DFT results

DFT (PBEsol) gives SrCa4CdSe6 [C2/m] a CBM effective mass of 0.24 m_e.
MN12-SX gives CsRbAgSb [Ama2] (-1.5% biaxial strain in the (001) plane) a calculated band gap E_g of 1.37 eV.
DFT (PBEsol) gives Ca2PdH4 [I4/mmm] a CBM effective mass of 0.20 m_e.
hybrid DFT (HSE06) predicts that ordered PbSe0.5S0.5 [C2/m] has a calculated band gap E_g of 0.82 eV. When PbSe0.5S0.5 (alloy, Fm-3m) is measured, the band gap is 0.33 eV (300 K).
hybrid DFT (HSE06) gives CdZnIn4O8 [R3m] (-0.8% biaxial strain in the (0001) plane) a strain component in the direction normal to (0001) of 0.756 %.
hybrid DFT (HSE06) predicts that K2BaSrSb2 [P-4m2] has an atomic volume of 44.7 Å^3/atom.
PET-OMat-S (machine-learned potential) predicts that PtAuSn4 [P4/mmm] has an elastic modulus C44 of 2.36 GPa, a ν_H of 0.467, an aggregate compressional wave velocity V_P of 2.795 km s⁻¹, a v_t (polycrystal) of 0.701 km s⁻¹ and a Debye temperature (elastic) of 81.62 K.
SevenNet-l3i5 (machine-learned potential) gives Rb5NaO2Te [P4/mmm] a bulk modulus K of 16 GPa.
r2SCAN+D3(BJ) gives Li2TlPO4 [I-42m] an atomic volume of 12.4 Å^3/atom.
r2SCAN-L predicts that HfRu4Zn2Ge [P4/mmm] has an electronic density of states near the Fermi level (within about 0.2 eV) of 0.947 states/eV per atom.
DFT (r2SCAN) gives HfZrPtSe6 [P3m1] (remark: doubtful: it includes the strain energy of another functional's geometry) an E_form of -1.19 eV/atom.
optB88-vdW gives SrIrRh [Imma] (remark: doubtful: it includes the strain energy of another functional's geometry) an E_form of -0.38 eV/atom.